Simulation summary

crystal  symmetry  case  method  remark  net spin moment [Bohr magnetons per atom]  experiment
FeMnGe  P6$_{3}$/mmc, no. 194  -  DFT (PBE)  -  1.49  -
MnAu$_{2}$  I4/mmm, no. 139  15 GPa  DFT (PBEsol)  -  1.31  MnAu2 (I4/mmm) at ambient pressure: saturation moment per atom 1.16 μB (in a saturating field, field-induced ferromagnetic state, above 20 kOe)
FeCoNi  Imm2  +2% biaxial strain in the (001) plane  DFT (LDA)  -  1.61  unstrained Fe0.3333Co0.3333Ni0.3333 (alloy, Fm-3m): saturation moment per atom 1.7 μB (5 K, SQUID magnetometry)
GdPd$_{2}$Cd$_{4}$  P4$_{2}$/mnm, no. 136  -  PBE+U  -  1.03  -
nickel hexathiohypodiphosphate (NiPS$_{3}$)  C2/m, no. 12  under uniaxial strain of +3% in the [100] direction  PBE+D3(BJ)  not the ground state  0.38  -
CaMnTe$_{2}$  C2/m, no. 12  -  DFT (LDA)  -  0.00  -
PtNi2  I4/mmm  -  DFT (LDA)  -  0.55  -
NiPt  P-6m2  +3.6% uniaxial strain along [0001]  vdW-DF-C09  -  0.52  unstrained NiPt (disordered, Fm-3m): saturation moment per atom 0.25 μB (disordered, vibrating sample magnetometer)
beta-Gd$_{2}$B$_{4}$O$_{9}$  -  -  PBE+U  -  0.93  -
titanous fluoride (TiF$_{3}$)  -  two-dimensional (2D) nanosheet, in-plane ε$_{xx}$ = ε$_{yy}$ = -2%  WC  -  0.25  -
NaAg$_{3}$Cr$_{2}$O$_{6}$  Pc, no. 7  -  DFT (r2SCAN)  -  0.33  -
RuNi2Ga  Fm-3m  at 8 GPa  DFT (PBE)  -  0.27  -
Mn$_{5}$Co$_{3}$  Im-3m, no. 229  -  DFT (LDA)  doubtful  1.67  -
MnFe$_{3}$  P2/m, no. 10  +2.25% [001]/[010] shear strain  DFT (PBEsol)  -  1.75  -
HfTiV$_{2}$O$_{8}$  Imm2, no. 44  +1.6% (001) biaxial strain, out-of-plane dimension fixed  PBE+rVV10L  -  0.17  -
NiGaAl$_{2}$  P4$_{2}$/mnm, no. 136  -  DFT (PBE)  -  0.00  -
Li$_{2}$Co$_{3}$SbO$_{8}$  R-3m, no. 166  -  DFT (r2SCAN)  -  0.00  -
manganous chloride (MnCl$_{2}$)  P-3m1, no. 164  -  HSEsol  not the ground state  1.67  -
Na$_{4}$CuO$_{3}$  Cc, no. 9  -  DFT (LDA)  -  0.12  -
potassium chromium disulfide (KCrS$_{2}$)  R-3m, no. 166  (0001) plane strained biaxially by -3.6%  AM05  -  0.75  -
cobaltosic oxide (Co$_{3}$O$_{4}$)  Fd-3m, no. 227  (111) plane strained biaxially by +1.6%  PW91  -  0.00  -
RuCo  Cmmm, no. 65  -  DFT (LDA)  -  1.05  -
MnZn$_{2}$VF$_{10}$  P2$_{1}$/c, no. 14  -  DFT (r2SCAN)  -  0.43  -
Mn$_{2}$SeTe  -  two-dimensional (2D) nanosheet  DFT (PBEsol)  not the ground state  1.14  -
CoFe  R-3m, no. 166  -  DFT (PBEsol)  -  2.01  CoFe (CuZn type, Pm-3m): saturation moment per atom 2.35 μB (0 K, ordered state)
CaCrCl$_{5}$  C2/c, no. 15  constrained to the CaTiCl$_{5}$ lattice  DFT (PBEsol)  -  0.43  -
Fe$_{3}$Rh$_{3}$AsP$_{2}$  Pm, no. 6  -  DFT (PBE)  -  0.70  -
FeCoB  Ima2, no. 46  (001) plane strained biaxially by -1.5%  DFT (LDA)  -  0.88  -
Ti$_{2}$Cr$_{2}$AlN$_{3}$  P6$_{3}$mc, no. 186  -  DFT (PBE)  -  0.48  -
PdNi3  Pmmm  -  TPSS  -  0.57  Ni0.75Pd0.25 (alloy, Fm-3m): saturation moment per atom 0.59 μB
CoPdCu  P-3m1  -  LDA (VWN)  -  0.61  -
YCrO3  R-3c  -1% biaxial strain in the (0001) plane  DFT (LDA)  -  0.00  -